Simulation summary

crystal	space group	functional	remark	result	measured
pentavanadium octasulfide (V5S8)	#12	r²SCAN+rVV10	-	largest atomic moment 1.74 μB; magnetisation 0.00 T; lead of parallel spins over the best other order -6 meV per magnetic atom	ordered moment 1.5 μB (for V, neutron diffraction)
Ni(SCN)2	C2/m	r²SCAN+rVV10	-	largest atomic moment 1.46 μB; magnetisation 0.00 T; lead of parallel spins over the best other order -4 meV per magnetic atom	ordered moment 1.75 μB (for Ni, at 1.5 K, by neutron diffraction, on a powder)
Gd3InN	#221	r²SCAN	-	largest atomic moment 7.02 μB; magnetisation 2.20 T; size of the spin polarisation at Fermi level 55 %; lead of parallel spins over the best other order 14 meV per magnetic atom	-
MnH2P2O7	C2/c	r²SCAN+U	-	largest atomic moment 4.21 μB; magnetisation 0.00 T; lead of parallel spins over the best other order -1 meV per magnetic atom	-
Fe3Co3Si2	R3m	r²SCAN	-	largest atomic moment 2.96 μB; magnetisation 1.48 T; size of the spin polarisation at Fermi level 100 %; lead of parallel spins over the best other order 87 meV per magnetic atom	Fe1.5Co1.5Si (alloy, Fm-3m): saturation moment per atom 1.405 μB (1.8 K, SQUID magnetometry)
Ni4Pd	#71	r²SCAN	-	largest atomic moment 0.87 μB; magnetisation 0.69 T; size of the spin polarisation at Fermi level 77 %; lead of parallel spins over the best other order 26 meV per magnetic atom	-
Ba3La8AuF32	#1	PBE0	the magnetic order is undecided	largest atomic moment 0.55 μB; magnetisation 0.02 T	-
Ca8La8Fe8Sn7AsO48	#1	r²SCAN+U	the magnetic order is undecided	largest atomic moment 4.01 μB; magnetisation 0.01 T; lead of parallel spins over the best other order -19 meV per magnetic atom	-
V6NiGe	#200	r²SCAN	-	largest atomic moment 0.41 μB; magnetisation 0.35 T; size of the spin polarisation at Fermi level 24 %; lead of parallel spins over the best other order 9 meV per magnetic atom	-
In31VTe16S32	#8	r²SCAN+rVV10	the magnetic order is undecided	largest atomic moment 1.67 μB; magnetisation 0.01 T; lead of parallel spins over the best other order 0.0 meV per magnetic atom	-
SrLaBi	I4/mmm	r²SCAN+rVV10	the magnetic order is undecided	largest atomic moment 0.37 μB; magnetisation 0.07 T; size of the spin polarisation at Fermi level 26 %; lead of parallel spins over the best other order -0.2 meV per magnetic atom	-
BaRu2O6	#162	r²SCAN	-	largest atomic moment 1.38 μB; magnetisation 0.00 T; lead of parallel spins over the best other order -254 meV per magnetic atom	-
Mg7CrO2(O2)7	#1	r²SCAN	-	largest atomic moment 2.17 μB; magnetisation 0.00 T; lead of parallel spins over the best other order -2 meV per magnetic atom	-
ZnMo2O4	Ima2	r²SCAN	-	largest atomic moment 0.66 μB; magnetisation 0.00 T; size of the spin polarisation at Fermi level 0.00 %	-
Cd8Zn3RhTe12	#1	r²SCAN+rVV10	-	largest atomic moment 1.45 μB; magnetisation 0.00 T; lead of parallel spins over the best other order -34 meV per magnetic atom	-
Lu7ScW8O32	#5	r²SCAN+U	the magnetic order is undecided	largest atomic moment 0.40 μB; magnetisation 0.00 T; lead of parallel spins over the best other order -2 meV per magnetic atom	-
Magnéli phase W10O29	-	r²SCAN+U	the magnetic order is undecided	largest atomic moment 0.08 μB; magnetisation 0.01 T; size of the spin polarisation at Fermi level 7 %	-
CuBe35Se36	#8	r²SCAN	-	largest atomic moment 0.33 μB; magnetisation 0.00 T; lead of parallel spins over the best other order -6 meV per magnetic atom	-
MnPd6Bi	#123	r²SCAN+rVV10	the magnetic order is undecided	largest atomic moment 4.22 μB; magnetisation 0.45 T; size of the spin polarisation at Fermi level 18 %; lead of parallel spins over the best other order 3 meV per magnetic atom	-
Sc6As2S	#12	r²SCAN+rVV10	-	largest atomic moment 0.25 μB; magnetisation 0.00 T; size of the spin polarisation at Fermi level 0.00 %; lead of parallel spins over the best other order -5 meV per magnetic atom	-
Sc16OsW15N48	#1	r²SCAN	-	largest atomic moment 0.57 μB; magnetisation 0.00 T; lead of parallel spins over the best other order -1 meV per magnetic atom	-
Y11FeF36	P1	r²SCAN	the magnetic order is undecided	largest atomic moment 4.01 μB; magnetisation 0.11 T; lead of parallel spins over the best other order 0.0 meV per magnetic atom	-
AgCoF6	P-1	r²SCAN+U	-	largest atomic moment 2.97 μB; magnetisation 0.00 T; lead of parallel spins over the best other order -3 meV per magnetic atom	-
LiNd2RuO6	#14	r²SCAN	4f moments left out	largest atomic moment 1.56 μB; magnetisation 0.00 T; lead of parallel spins over the best other order -16 meV per magnetic atom	-